First-principles data

Formula, Symmetry, System, Functional, Remark, Result, expt.
potassium metathioborate, R-3c, -, HSE06, -, calculated band gap 3.76 eV, -
Ca5Ga2As6, Pbam, -, r²SCAN+rVV10, -, theoretical density 4.28 g/cm³; formation energy ΔEcp relative to the most competing phases -20 meV atom⁻¹; atomisation energy per atom 3.87 eV per atom, "density 4.11 g/cm³ (orthorhombic, directly measured)"
(110) zinc-blende gallium bismuthide surface, -, -, r2SCAN, -, vacuum work function 4.15 eV, -
NaSrHfNbO6, F-43m, -, an optimally tuned hybrid with spin-orbit coupling, -, calculated band gap 4.58 eV, -
(010) lithium zinc germanate surface, Pc, -, RPBE, relaxed again to a volume 8% larger than its try's, H adsorption energy (RPBE) 0.77 eV, -
delta-GaSe, P63mc, start: r²SCAN, G0W0@r²SCAN, -, G0W0-corrected r2SCAN minimum direct band gap 2.21 eV; difference between the direct and fundamental band gaps (G0W0 from r2SCAN) 0.00 eV, "GaSe (P63mc): band gap 3.5 eV (film, 1 layer, 77 K, scanning tunnelling spectroscopy)"
Hf2B3, Cmcm, interstitial Co, r2SCAN, -, change in total magnetization of the cell upon insertion of one Co atom 0.00 Bohr magnetons, -
Hf8Si(CN2)15N2, P1, -, r²SCANh, -, calculated band gap 3.77 eV, -
Mn2CoSn3, Cmmm, -, r2SCAN, -, net spin moment 1.36 μ_B/atom, -
(100) Q-phase sodium niobium oxide surface, -, -, r2SCAN, -, ionization potential (IP) 5.57 eV, -
MgBeSi2P4, I-4, -, r2SCAN, -, electron effective mass in the lightest direction 0.32 m_0; maximum directional electron effective mass 0.70 m_0; splitting between the lowest and next conduction bands at the conduction band minimum 0.93 eV; minimum interband spacing to the next-higher band over near-edge electron states 0.89 eV; absolute CBM offset between spin channels 0.00 eV; mh* along the lightest direction 0.63 m_0, -
K2PbTe2, C2/c, -, HSE06, -, calculated band gap 1.83 eV, -
Ag2SnSeS2, Cmc21, -, HSE06+D3, -, formation energy from the elements -0.28 eV per atom, -
Ga3SbTe3, Cm, (110) surface, r²SCAN+rVV10, may be polar, surface energy 0.56 J m⁻², -
(010) wurtz-stannite Cu2HgSiS4 surface, -, -, the study of adsorption in HSE06 (starting from r²SCAN's structures), at this coverage, energy of hydrogen adsorption with the Heyd–Scuseria–Ernzerhof (HSE06) functional 1.16 eV, -
Fe3Ge2, R-3m, -, r2SCAN, -, net spin moment 0.00 μ_B/atom, "Fe1.5Ge (alloy, Ni2In type, P63/mmc): saturation moment per atom 0.84 μB"
LiCaN, Pnma, -, HSE06, -, calculated direct gap Eg^dir 2.41 eV; theoretical density 2.40 g/cm³; formation energy ΔEcp relative to the most competing phases -37 meV atom⁻¹, -
DyAu2Si2, I4/mmm, -, r2SCAN, -, modulus of rigidity 49 GPa; tensile modulus 131 GPa, -
ScPt7, Fm-3m, "neutral Va_Sc, Sc-rich", r2SCAN, -, E_form 4.16 eV, -
ScSiO3, P-31m, -, r2SCAN, -, atomic volume 13.0 Å³ per atom, -
(0001) WNiP8 surface, P-31c, -, r2SCAN, "on (0001), with the saddle 0.69 eV below the gas", DFT-r2SCAN reaction barrier for H2S dissociation starting from the free molecule and clean surface 0.00 eV, -
Y2PdZn, Amm2, -, r2SCAN, -, net spin moment 0.00 μ_B/atom, -
(0001) chromium silicon telluride surface, R-3, -, RPBE, -, H adsorption energy (RPBE) 1.01 eV; Cl adsorption energy (RPBE) 0.54 eV; RPBE adsorption energy difference E_ads(H) − E_ads(Cl) 0.46 eV, -
AgCd2AlTe4, I-42m, Fe_i, "the study of a defect (r²SCAN+rVV10, against HSE06's band edges)", -, ΔEf of the defect at midgap under optimal growth conditions for its formation 2.18 eV; interstitial E_f at EF = Eg/2 (elemental chemical potential) 2.18 eV, -
AgC3ON3, Pbca, -, HSE06, -, calculated band gap 3.00 eV, -
RuSi15C16, Cm, wavelength: 450, HSE06 with independent particles, -, ε∞ (HSE06-IPA) 7.09, -
BaBiHf7O16, P1, -, r2SCAN, -, theoretical density 9.54 g/cm³; formation energy ΔEcp relative to the most competing phases 101 meV atom⁻¹; atomisation energy per atom 7.23 eV per atom, -
HfZr3O8, I-42m, -, HSE06, -, formation energy from the elements -3.57 eV per atom, -
Cd2MnTeO6, P21/c, -, HSE06, -, calculated direct gap Eg^dir 1.81 eV; theoretical density 7.00 g/cm³; formation energy ΔEcp relative to the most competing phases 27 meV atom⁻¹, -
Li2BaBi2, I4/mmm, -, r2SCAN, -, bulk modulus B 29 GPa, -
NbFeSi2, Pbam, -, r2SCAN, -, modulus of rigidity 125 GPa; tensile modulus 303 GPa, -
(210) half-Heusler ZrRhSb surface, -, -, r2SCAN, may be polar, surface energy 1.87 J m⁻², -